Calculated properties

crystal	space group	system	measured	functional	remark	result
C3Se2Cl4	P21/m	neutral C vacancy (next to 2 C), 36-atom cell	-	DD-RSH-CAM	doubtful	calculated maximum bandgap in the neighbourhood of the Fermi energy 2.044 eV
Zn3CdSTe3	No. 6	neutral S vacancy defect (next to 2 Cd and 2 Zn), 32 atoms per supercell	-	hybrid DFT (HSE06)	-	calculated maximum bandgap in the neighbourhood of the Fermi energy 1.529 eV; calculated E_LUMO − E_HOMO 1.529 eV
HgMgSe2	No. 11	-	-	mTASK	-	calculated maximum bandgap in the neighbourhood of the Fermi energy 1.579 eV; calculated E_LUMO − E_HOMO 1.579 eV
HgCd4Te5	No. 8	neutral antisite Hg on the Te sublattice (site 5 of 5), 30 atoms per supercell	undoped HgCd4Te5 (alloy, F-43m): band gap = 1.05 eV (300 K, optical transmission)	hybrid DFT (HSE06)	-	calculated maximum bandgap in the neighbourhood of the Fermi energy 1.104 eV
Ga3AlAs4	P3m1	N substituting for As (site 6 of 8), 1 in 24	Ga0.75Al0.25As (alloy, F-43m): band gap = 1.81 eV (film, 300 K, direct, reflectivity)	hybrid DFT (HSE06)	-	calculated maximum bandgap in the neighbourhood of the Fermi energy 0.660 eV; calculated E_LUMO − E_HOMO 0.660 eV
NaAuPbTe2	P-1	-	-	BLYP	-	calculated maximum bandgap in the neighbourhood of the Fermi energy 1.088 eV; calculated E_LUMO − E_HOMO 1.088 eV
GaAg2BO4	No. 82	Zn-for-Ga substitution, 1/5 substitution	-	DD-r2SCANH	doubtful: a hybrid seldom loses a moment, so this one has probably kept a false state from its start	calculated maximum bandgap in the neighbourhood of the Fermi energy 2.223 eV; calculated E_LUMO − E_HOMO 0.000 eV; total spin moment per cell 0.000 μ_B; maximum local spin moment 0.000 μ_B
KSb4F13	I-4	neutral F vacancy (site 4 of 4), 36-atom cell	-	hybrid DFT (HSE06)	-	calculated maximum bandgap in the neighbourhood of the Fermi energy 2.342 eV; calculated E_LUMO − E_HOMO 2.342 eV; total spin moment per cell 1 μ_B; maximum local spin moment 0.160 μ_B
Sn2CaO5	No. 63	neutral O vacancy defect (3-fold site), 48 atoms per supercell	-	hybrid DFT (HSE06)	-	calculated maximum bandgap in the neighbourhood of the Fermi energy 2.060 eV; calculated E_LUMO − E_HOMO 2.060 eV
MoSCl3	P-1	O substituting for Cl (site 2 of 3), 1 in 24	-	HSEsol	-	calculated maximum bandgap in the neighbourhood of the Fermi energy 1.991 eV; calculated E_LUMO − E_HOMO 1.991 eV; total spin moment per cell 7 μ_B; maximum local spin moment 0.780 μ_B
ZrSHCl	No. 160	neutral Cl vacancy defect, 28 atoms per supercell	-	DD-RSH-CAM	doubtful	calculated maximum bandgap in the neighbourhood of the Fermi energy 1.131 eV
ZnCd4SeTe4	No. 119	-	-	DFT-PBEsol	-	calculated maximum bandgap in the neighbourhood of the Fermi energy 0.587 eV; calculated E_LUMO − E_HOMO 0.587 eV
SiO2	R-3	-	SiO2 (amorphous): band gap = 8.8 eV (photoconductivity threshold taken as the gap)	DFT-PBEsol	-	calculated maximum bandgap in the neighbourhood of the Fermi energy 5.695 eV; calculated E_LUMO − E_HOMO 5.695 eV
AlGa2Sb3	No. 25	-	-	PBEsol+D3(BJ)	-	calculated maximum bandgap in the neighbourhood of the Fermi energy 0.455 eV; calculated E_LUMO − E_HOMO 0.455 eV
SnSi6	No. 12	neutral interstitial Li, 42 atoms per supercell	-	DFT (r2SCAN)	-	calculated maximum bandgap in the neighbourhood of the Fermi energy 0.302 eV; calculated E_LUMO − E_HOMO 0.000 eV
strontium tin oxide	No. 74	Si-for-Sn substitution, doped with 12.5% silicon	undoped SrSnO3 (orthorhombic perovskite, Pnma): band gap = 4.27 eV (indirect)	B3LYP+SOC	-	calculated maximum bandgap in the neighbourhood of the Fermi energy 3.283 eV; calculated E_LUMO − E_HOMO 3.283 eV
Zn2HgSeTe2	No. 1	neutral Se vacancy defect (site 1 of 2), 24 atoms per supercell	-	PBEsol0	-	calculated maximum bandgap in the neighbourhood of the Fermi energy 1.857 eV; calculated E_LUMO − E_HOMO 1.857 eV
InSbSe3	-	sheet	-	HSEsol	-	calculated maximum bandgap in the neighbourhood of the Fermi energy 0.719 eV; calculated E_LUMO − E_HOMO 0.719 eV
GeBi4Te7	No. 164	Ni-for-Bi substitution (site 2 of 2), 1/12 substitution	undoped GeBi4Te7 (P-3m1): band gap = 0.21 eV (powder, temperature dependence of resistivity in the intrinsic region)	DFT (r2SCAN)	doubtful: the moment doesn't fit the electron count, so bands are partly filled on this k-mesh	calculated maximum bandgap in the neighbourhood of the Fermi energy 0.574 eV; calculated E_LUMO − E_HOMO 0.000 eV
wurtzite-derived Mg2PN3	-	Co-for-P substitution, doped with 8.33% cobalt	undoped Mg2PN3 (Cmc21): optical gap = 5.0 eV (at an unstated temperature, by diffuse reflectance spectroscopy)	DD-r2SCANH	-	calculated maximum bandgap in the neighbourhood of the Fermi energy 3.373 eV; calculated E_LUMO − E_HOMO 3.373 eV
wurtz-stannite CdCu2SiS4	-	Ag-for-Cd substitution, 1/4 substitution	undoped CdCu2SiS4 (wurtz-stannite, Pmn21): band gap = 2.45 eV (300 K, indirect)	PBEsol+D3(BJ)	-	calculated maximum bandgap in the neighbourhood of the Fermi energy 1.116 eV; calculated E_LUMO − E_HOMO 0.000 eV
Sn2CrBaF8	No. 2	Cu-for-Sn substitution, 1/6 substitution	-	DFT (r2SCAN)	-	calculated maximum bandgap in the neighbourhood of the Fermi energy 1.175 eV; calculated E_LUMO − E_HOMO 1.175 eV
SnGe3S2Se2	No. 8	neutral antisite Ge on the Sn sublattice (3-fold site), 32 atoms per supercell	-	DFT (LDA)	-	calculated maximum bandgap in the neighbourhood of the Fermi energy 0.890 eV; calculated E_LUMO − E_HOMO 0.890 eV
Zn3CdS3Se	No. 28	neutral Zn vacancy defect (next to 2 S and 2 Se), 32 atoms per supercell	-	DFT-PBEsol	doubtful: the moment doesn't fit the electron count, so bands are partly filled on this k-mesh	calculated maximum bandgap in the neighbourhood of the Fermi energy 1.444 eV; calculated E_LUMO − E_HOMO 0.000 eV